Simulation summary

* rhombohedral NiZrO3 (nickel zirconium oxide) (space group R-3): GGA-PBEsol C44 67.91 GPa, Γ-point frequency of the computational cell's topmost phonon branch 638.0 cm⁻¹, largest local spin magnetic moment μ_spin 1.559 μB, ν (Hill average) 0.344, longitudinal sound velocity vl (polycrystalline) 6.572 km s⁻¹, polycrystalline transverse sound velocity 3.201 km s⁻¹
* monoclinic ThMgI2Br4 (space group C2/m): DFT-LDA directional harmonic mean hole mass ⟨1/mh*⟩⁻¹ 1.423 m₀, Γ-point frequency of the computational cell's topmost phonon branch 293.6 cm⁻¹
* Zr2SnPtSe8 (space group P3m1), +2% biaxial strain in the (0001) plane: r2SCAN+D3(BJ) (remark: without LO-TO splitting) highest Γ-point phonon frequency 255 cm⁻¹
* tetragonal HgPbS2 (mercury lead sulfide) (space group P-4m2), at 1.5 GPa: GGA-PBEsol theoretical band gap Eg 0.41 eV
* tetragonal Sn3GeO8 (space group P-4m2), at 2.5 GPa: HSE theoretical band gap Eg 2.96 eV
* tetragonal CaTaO3 (calcium tantalum oxide) (space group P4/mbm): r2SCAN+D3(BJ)-ATM average volume per atom 12.2 A^3/atom
* monoclinic TiMoReS6 (titanium molybdenum rhenium sulfide) (space group Cm), at 1.5 GPa: r2SCAN+D3(BJ) average volume per atom 17.4 A^3/atom
* monoclinic AlNaSeS (space group C2): HSE ΔEf -1.25 eV per atom
* trigonal Mg2SCl2 (space group P-3m1): vdW-DF3-opt2 directional harmonic mean hole mass ⟨1/mh*⟩⁻¹ 0.669 m₀
* tetragonal Rb2H2S (space group I4/mmm): PET-OMAD-S (machine-learned potential) min. optical phonon freq. at Γ (imag. as negative) -217.1 cm⁻¹
* SrCaPtCu (space group F-43m): GGA-PBEsol min. optical phonon freq. at Γ (imag. as negative) 60.95 cm⁻¹
* CaMgIn (space group P4/nmm), at 2 GPa: r²SCAN mean density of states in a window of roughly ±0.2 eV centred on EF 0.387 states/eV per atom
* Mg2La2Ag2Si3Ge (space group C2): SevenNet-0 (machine-learned potential) G_VRH 29.27 GPa, Hill-averaged Young's modulus 77.86 GPa, Γ-point frequency of the computational cell's topmost phonon branch 388.2 cm⁻¹, energy of mixing ΔE_mix (reference states: MgLaAgSi2 and MgLaAgGe2, both in space group I-4m2) 3.278 meV per atom, ν (Hill average) 0.330, longitudinal sound velocity vl (polycrystalline) 4.537 km s⁻¹
* rhombohedral CsAuF6 (cesium hexafluoroaurate) (space group R-3), (10-10) biaxial strain, ε = -2%: SOGGA11-X theoretical direct band gap 7.083 eV
* cubic intermetallic IrPdCuAl (space group F-43m): PET-OMat-S (machine-learned potential) average volume per atom 13.7 A^3/atom
* MnP-type nickel germanide, uniaxial [001] strain of +1%: r²SCAN unit cell dimension a 5.279 angstrom, cell length b 3.448 angstrom, c-axis length 5.864 angstrom, density ρ 8.172 g/cm^3, mean distance to the closest neighbouring atom 2.327 angstrom, distance from nickel to the closest atom in its first coordination shell 2.327 angstrom; vs measured: NiGe (Pnma): a = 5.4, b = 3.45, c = 5.85 Å (powder, X-ray diffraction, on the paper's own axes)
* Y2HfO5 (space group Cmcm), on the lattice of La2HfO5: HSEsol+SOC theoretical direct band gap 5.235 eV
* tetragonal HfV3P2 (hafnium vanadium phosphide) (space group I4mm), (110) biaxial strain, ε∥ = +1.5%, ε⊥ = 0: HSE (remark: without LO-TO splitting) highest Γ-point phonon frequency 422 cm⁻¹
* tetragonal HfSi3C4 (space group P-4m2), cell parameters taken from TiSi3C4: N12-SX theoretical direct band gap 1.551 eV
* CaLaAuIn (space group F-43m): GGA-PBEsol average volume per atom 26.5 A^3/atom
* rhombohedral Al8As5Sb3 (space group R3m): optPBE-vdW directional harmonic mean hole mass ⟨1/mh*⟩⁻¹ 0.281 m₀
* tetragonal PbSnAcKSe4 (space group I-4m2): optB86b-vdW directional harmonic mean hole mass ⟨1/mh*⟩⁻¹ 0.114 m₀
* tetragonal InAg2BS4 (space group I-4), cell parameters taken from Ag2GaBS4: HSE theoretical band gap Eg 2.45 eV
* cubic intermetallic NbRhPb (space group F-43m): revM06 theoretical direct band gap 2.997 eV
* CsBr (space group R3m): PET-OMAD-S (machine-learned potential) (remark: without LO-TO splitting) highest Γ-point phonon frequency 87 cm⁻¹; vs measured: CsBr (Pm-3m): highest zone-centre phonon = 76.39 cm⁻¹ (measured phonon dispersion)
* orthorhombic MgCd2ZnS4 (magnesium cadmium zinc sulfide) (space group Pmm2): DD-r2SCANH theoretical direct band gap 3.493 eV
* monoclinic Sr6S5 (strontium sulfide) (space group C2/m): optB88-vdW theoretical band gap Eg 0.65 eV
* tetragonal Al6PAs5 (space group P-4m2), at 3 GPa: r²SCAN relative volume variation -3.474 %
* L12 TiPd3 (space group Pm-3m), -0.75% biaxial strain in the (111) plane: HSE average volume per atom 14.5 A^3/atom; vs measured: unstrained TiPd3 (Pm-3m): volume = 13.94 Å³/atom (diffraction)
* rhombohedral Rb2K2BeAs2 (rubidium potassium beryllium arsenide) (space group R-3m): GGA-PBEsol electron band mass 0.26 m₀
* trigonal CdGe2SeTe2 (space group P3m1): rVV10 (remark: doubtful: the gap is so narrow that the bands may be inverted) electron band mass 0.17 m₀
* tetragonal intermetallic TaNi2Al3 (space group P4/mmm): GGA-PBEsol average volume per atom 13.2 A^3/atom